{"formula": "NaAuO2", "sg": "C2/m, No. 12", "xc": "DFT (r2SCAN)", "V/N [Å³/atom]": 13.3}
{"formula": "AuCu3-type ScIn3", "case": "-2% biaxial strain in the (001) plane", "xc": "PET-MAD-S 1.6 (machine-learned potential)", "V/N [Å³/atom]": 22.1, "experiment": "unstrained ScIn3 (Pm-3m): volume = 22.18 Å³/atom (diffraction)"}
{"formula": "BaCaMn2Bi4", "sg": "P4mm, No. 99", "case": "-2% biaxial strain in the (100) plane", "xc": "SevenNet-l3i5 (machine-learned potential)", "remark": "not the ground state", "V/N [Å³/atom]": 29.3}
{"formula": "Sr2HfNbO6", "sg": "P4/mmm, No. 123", "xc": "DFT (PBEsol)", "V/N [Å³/atom]": 13.4}
{"formula": "ZrPd4AuZn2", "sg": "R-3m, No. 166", "case": "at 5 GPa", "xc": "DFT (r2SCAN)", "V/N [Å³/atom]": 15.3}
{"formula": "HfZrO4", "sg": "P-4m2, No. 115", "case": "+0.8% biaxial strain in the (001) plane", "xc": "DFT (PBE)", "V/N [Å³/atom]": 11.4}
{"formula": "NbH", "sg": "I4/mmm", "case": "-1.5% biaxial strain in the (001) plane", "xc": "DFT (PBEsol)", "V/N [Å³/atom]": 9.7}
{"formula": "HgV2P4O14", "sg": "P-1, No. 2", "xc": "PBEsol+U", "remark": "doubtful", "V/N [Å³/atom]": 11.9, "experiment": "volume = 12.29 Å³/atom (diffraction)"}
{"formula": "In2GaPAs2", "sg": "P3m1, No. 156", "xc": "SevenNet-l3i5 (machine-learned potential)", "V/N [Å³/atom]": 26.6}
{"formula": "W3AlC2", "sg": "P6_3/mmc, No. 194", "case": "-2.4% uniaxial strain along [0001]", "xc": "DFT (PBEsol)", "V/N [Å³/atom]": 12.2}
{"formula": "bcc Ag", "xc": "DFT (PBE)", "V/N [Å³/atom]": 17.9, "experiment": "Ag (Fm-3m): volume = 16.87 Å³/atom (diffraction)"}
{"formula": "Ba2ScNbO6", "sg": "P4/mmm", "xc": "DFT (PBE)", "V/N [Å³/atom]": 14.5}
{"formula": "TaW2ReS8", "sg": "P2/m, No. 10", "xc": "r2SCAN+D3(BJ)", "V/N [Å³/atom]": 18.2}
{"formula": "AlGa3N2Sb2", "sg": "Cm, No. 8", "xc": "MACE-MPA-0 (machine-learned potential)", "V/N [Å³/atom]": 19.1}
{"formula": "ScAlSiO", "sg": "R-3m, No. 166", "xc": "DFT (PBEsol)", "V/N [Å³/atom]": 15.7}
{"formula": "TaW2MoS8", "sg": "Pmm2", "case": "+1.6% uniaxial strain along [100]", "xc": "PBE+D3(BJ)", "V/N [Å³/atom]": 17.8}
{"formula": "Ta2NiS5", "sg": "Cmcm, No. 63", "case": "-0.5% biaxial strain in the (010) plane", "xc": "DFT-LDA", "V/N [Å³/atom]": 17.8}
{"formula": "zincblende CuCl", "sg": "F-43m, No. 216", "case": "+4.5% uniaxial strain along [110]", "xc": "DFT (PBEsol)", "V/N [Å³/atom]": 18.7, "experiment": "unstrained CuCl (F-43m): volume = 19.90 Å³/atom (diffraction)"}
{"formula": "Hf2TaNbC4", "sg": "C2/m, No. 12", "xc": "DFT (PBE)", "V/N [Å³/atom]": 11.8}
{"formula": "AgNiF4", "sg": "Cmmm, No. 65", "xc": "DFT-LDA", "V/N [Å³/atom]": 12.2}
{"formula": "Zr4ZnAlC2", "sg": "P-6m2, No. 187", "xc": "PET-OMat-S (machine-learned potential)", "V/N [Å³/atom]": 17.3}
{"formula": "ZrNbF6", "sg": "Fm-3m, No. 225", "xc": "PET-OMat-S (machine-learned potential)", "V/N [Å³/atom]": 19.2}
{"formula": "marcasite-type RuAs2", "sg": "Pnnm, No. 58", "xc": "PET-OMAD-S (machine-learned potential)", "V/N [Å³/atom]": 16.6, "experiment": "volume = 16.61 Å³/atom (diffraction)"}
{"formula": "Ga5As4Sb", "sg": "R3m, No. 160", "case": "-1.2% uniaxial strain along [0001]", "xc": "PET-OMat-S (machine-learned potential)", "V/N [Å³/atom]": 24.9}
{"formula": "RuCo2NiSi8", "sg": "R3m", "xc": "DFT (PBEsol)", "V/N [Å³/atom]": 13.1}
{"formula": "InAlN2", "sg": "R-3m, No. 166", "case": "+1% biaxial strain in the (0001) plane", "xc": "optB88-vdW", "V/N [Å³/atom]": 11.1}
{"formula": "TiWN2", "sg": "P3m1", "xc": "SevenNet-l3i5 (machine-learned potential)", "V/N [Å³/atom]": 12.1}
{"formula": "NaSr2SiI", "sg": "P4mm", "case": "+2% uniaxial strain along [001]", "xc": "PET-OMat-S (machine-learned potential)", "V/N [Å³/atom]": 44.8}
{"formula": "Cu2InGaSe4", "sg": "I-4, No. 82", "case": "+3% biaxial strain in the (100) plane", "xc": "DFT (PBEsol)", "V/N [Å³/atom]": 23.3}
{"formula": "Hf2ZrTiO8", "sg": "P2, No. 3", "case": "-0.8% uniaxial strain along [001]", "xc": "SevenNet-l3i5 (machine-learned potential)", "V/N [Å³/atom]": 13.7}
{"formula": "In2PSb", "sg": "P3m1, No. 156", "case": "P3m1 order with 25% unlike pairs", "xc": "DFT (PBE)", "V/N [Å³/atom]": 31.3}
{"formula": "villiaumite (NaF)", "xc": "DFT (PBEsol)", "V/N [Å³/atom]": 12.4, "experiment": "volume = 12.44 Å³/atom (303 K, diffraction)"}